{"formula": "ScAlGa2O6", "sg": "R3", "xc": "AM05", "calculated band gap [eV]": 3.75}
{"formula": "NaAgMnF₆", "sg": "P4₂nm", "xc": "PBE+U", "unit-cell edge length a [Å]": 5.096, "c [Å]": 10.16}
{"formula": "W₄S₃Se₅", "sg": "Cm", "xc": "PET-OMat-S+D3(BJ) (machine-learned potential)", "volume per atom [Å3/atom]": 19.1}
{"formula": "tin disulfide", "sg": "P4₂/mnm", "xc": "PET-OMAD-S (machine-learned potential)", "volume per atom [Å3/atom]": 23.2}
{"formula": "TiSnSe₄", "sg": "P2/m", "xc": "rev-vdW-DF2", "b [Å]": 3.660, "c [Å]": 6.663, "volumetric mass density [g/cm3]": 5.526, "mean nearest-neighbour distance [Å]": 2.608, "lattice angle β of the conventional cell [degrees]": 90.03}
{"formula": "Sc₅In₂N₇", "sg": "I4/mmm", "xc": "r2SCAN meta-GGA", "CBM effective mass [m_0]": 0.29}
{"formula": "V2SeS", "sg": "Pmmn", "case": "-1.6% biaxial strain in the (010) plane", "xc": "DFT (PBE)", "average DOS within approximately ±0.2 eV of the Fermi level [states/eV per atom]": 0.832}
{"formula": "CoCu₂Al₂", "sg": "R3m", "xc": "DFT (PBE)", "volume per atom [Å3/atom]": 13.2}
{"formula": "niobium arsenide", "sg": "I4₁md", "case": "+1.5% biaxial strain in the (100) plane", "xc": "DFT (PBEsol)", "volume per atom [Å3/atom]": 17.4, "experimental value": "unstrained NbAs (I41md): volume = 17.39 Å³/atom (diffraction)"}
{"formula": "Ga3Al2As3Sb2", "sg": "R3m", "xc": "PET-OMat-S (machine-learned potential)", "volume per atom [Å3/atom]": 26.3}
{"formula": "Ni8CN", "sg": "P4/mmm", "case": "spins alternating (100) planes", "xc": "DFT (PBEsol)", "calculated band gap [eV]": 0.00}
{"formula": "GaAlB₂N₄", "sg": "Pm", "xc": "DFT (PBE)", "isotropic aggregate VP [km s⁻¹]": 9.837, "polycrystalline transverse sound velocity [km s⁻¹]": 5.557, "Debye temperature derived from elastic moduli [K]": 899.5}
{"formula": "PbHgSTe", "sg": "Pmm2", "xc": "SCAN", "average DOS within approximately ±0.2 eV of the Fermi level [states/eV per atom]": 0.054}
{"formula": "W₂Se₃S", "case": "two-dimensional structure, +1.2% biaxial strain in its plane", "xc": "DFT (PBEsol)", "harmonic mean of the directional hole effective masses [m_0]": 0.425}
{"formula": "hexagonal WSi2", "sg": "P6222", "case": "+1.6% biaxial strain in the (0001) plane", "xc": "SevenNet-l3i5 (machine-learned potential)", "lowest Γ-point phonon frequency excluding acoustic modes (imaginary reported as negative) [cm-1]": 87.27}
{"formula": "HgPBr", "sg": "Cm", "case": "+1.5% biaxial strain in the (001) plane, other dimensions held", "xc": "PBE+D3(BJ)", "mean nearest-neighbour distance [Å]": 2.398, "minimum distance from Hg to its nearest neighbors [Å]": 2.583, "longest Hg bond length in the first coordination shell [Å]": 2.588}
{"formula": "Ba₂ScTaO₆", "sg": "Pmm2", "case": "-2% biaxial strain in the (010) plane", "xc": "DFT (PBEsol)", "longest O bond length in the first coordination shell [Å]": 2.226, "(010) out-of-plane strain [%]": 1.284}
{"formula": "ZrHfP₂Cl₂", "case": "two-dimensional structure", "xc": "DFT (PBEsol)", "calculated direct gap Eg,dir [eV]": 1.977}
{"formula": "Sn₄S₂SeTe", "sg": "Pm", "case": "+1% biaxial strain in the (100) plane", "xc": "rev-vdW-DF2", "calculated band gap [eV]": 0.54}
{"formula": "CoFe", "sg": "Imma", "case": "started as C2/m", "xc": "DFT (PBE)", "magnetic moment per atom [μB per atom]": 2.20, "experimental value": "CoFe (Pm-3m): saturation moment per atom = 2.5 μB (0 K)"}
{"formula": "WNbC₂", "sg": "R3̄m", "xc": "SevenNet-0 (machine-learned potential)", "volume per atom [Å3/atom]": 11.0}
{"formula": "InGaPAs", "sg": "R3m", "case": "+2.4% biaxial strain in the (0001) plane", "xc": "MACE-MPA-0 (machine-learned potential)", "volume per atom [Å3/atom]": 26.1}
{"formula": "Cu2O", "sg": "Pn-3m", "case": "+2% uniaxial strain along [110]", "xc": "r2SCAN meta-GGA", "CBM effective mass [m_0]": 0.94, "experimental value": "unstrained Cu2O (cuprite, Pn-3m): electron mass = 0.99 m_e"}
{"formula": "InGaP₂", "sg": "Cm", "case": "+1% biaxial strain in the (001) plane, other dimensions held", "xc": "DFT (PBEsol)", "energy relative to the unstrained structure [meV atom⁻¹]": 2.254, "average in-plane normal stress (+ tensile, − compressive) [GPa]": 1.665}